Simulation summary

Calculations on monoclinic Cs₂OsO₂F₄ [C2/m] with TPSS yield a calculated energy gap of 1.43 eV.

With PET-OMAD-S+D3(BJ) (machine-learned potential), we obtain for Cd5ZnS4Se2 [P3m1] an atomic volume of 24.1 Å3/atom.

Calculations on rhombohedral Lu₆TeS₁₂ [R-3] with PBEsol yield an atomic volume of 22.0 Å3/atom.

With HSE06, we obtain for tetragonal Mo₅NbRh₂ [P-4m2] a calculated energy gap of 0.00 eV.

With PBEsol, we obtain for tetragonal Ni₂Al [I4/mmm] (at the lattice parameters of Pt₂Al) a lowest Γ-point phonon frequency excluding acoustic modes (imaginary reported as negative) of 95.32 cm⁻¹, a phonon-induced electrical resistivity parallel to the basal plane at 300 K of 15.34 μΩ cm, a c-axis ρe-ph at 300 K of 17.50 μΩ cm, an electron-phonon coupling constant λ of 0.315 and an electron mean free path (EMFP) at 300 K of 6.151 nm.

With PBEsol, we obtain for rhombohedral HgGeO₃ [R-3c] an atomic volume of 10.8 Å3/atom.

With r2SCAN, we obtain for orthorhombic BaMgS₂ [Cmcm] a calculated direct band gap of 2.864 eV.

Calculations on tetragonal MgScSi₂ [P4/mmm] with PBEsol yield an atomic volume of 16.7 Å3/atom.

Calculations on Mn5FeAl3 [Fmm2] with PET-OMat-S (machine-learned potential) yield an E_form of -0.27 eV atom⁻¹.

Calculations on hexagonal LaAgSb [P-6m2] with HSE06 yield an atomic volume of 27.2 Å3/atom.

With r2SCAN, we obtain for TiFeTe [F-43m] a calculated energy gap of 1.28 eV.

With PBEsol, we obtain for monoclinic In₂CrN₃ [C2/m] a bulk elastic modulus of 197 GPa.

With r2SCAN, we obtain for monoclinic In₃Al₂Ga₂SbAs₆ [Cm] an E_form of -0.42 eV atom⁻¹.

Calculations on tetragonal ordered MnGe₀.₅Si₀.₅As₂ [I-4] with PBEsol (remark: not the ground state) yield a total magnetic moment per atom of 1.01 Bohr magnetons per atom.

Calculations on tetragonal MgLa [P4/nmm] with revTPSS (remark: doubtful) yield an average electron speed at the Fermi level of 3.709 10⁵ m/s.

With HSE06+BSE, we obtain for monoclinic HgMoO₄ [C2/c] (-1.2% isotropic strain within the (100) plane) an EB of the lowest-lying direct exciton of 0.546 eV and a refractive index at 589 nm including excitonic effects of 2.396.

Calculations on Sc2SnS4 [R-3m] with rVV10 (remark: without LO-TO splitting) yield a highest optical phonon frequency at Γ of 324 cm⁻¹.

Calculations on tetragonal V₃Re₅ [P4/mmm] with r²SCAN+rVV10+SOC yield a calculated energy gap of 0.00 eV.

Calculations on rhombohedral InGa₄N₄Sb [R3m] with LDA yield an atomic volume of 14.5 Å3/atom.

With LDA, we obtain for fluorite-type YH₂ an atomic volume of 11.1 Å3/atom. As measured, YH2 (Fm-3m) has a volume of 11.71 Å³/atom (diffraction).

Calculations on monoclinic ordered GaSb₀.₅As₀.₅ [Cm] with r2SCAN yield a crystallographic density Dx of 5.424 g/cm^3, a mean nearest-neighbour (NN) spacing of 2.514 Å, an a-axis lattice constant of 15.48 Å, a b-axis lattice constant of 4.162 Å, a length of lattice vector c of 7.205 Å and a lattice angle β of the conventional cell of 117.6 deg.

With r2SCAN, we obtain for Nb₂GaC MAX phase [P6₃/mmc] (-0.75% isotropic strain within the (0001) plane) an a-axis lattice constant of 3.114 Å, a length of lattice vector c of 13.65 Å, a crystallographic density Dx of 7.751 g/cm^3, a mean nearest-neighbour (NN) spacing of 2.342 Å, a shortest C–X distance (X in the first shell) of 2.181 Å and a d_max from C to its first coordination shell of 2.181 Å. As measured, unstrained Nb2GaC (P63/mmc) has a = 3.13, c = 13.56 Å (powder) and a density of 7.73 g/cm³ (theoretical density from lattice parameters).

Calculations on cubic TiNiCo₄ [F-43m] with r2SCAN (remark: doubtful) yield an E_form of -0.11 eV atom⁻¹.

Calculations on tetragonal ordered MgS₀.₈Te₀.₂ [I-4m2] (+2.25% isotropic strain within the (001) plane) with HSE06 yield a perpendicular strain ε⊥ along the (001) normal of -3.518 %.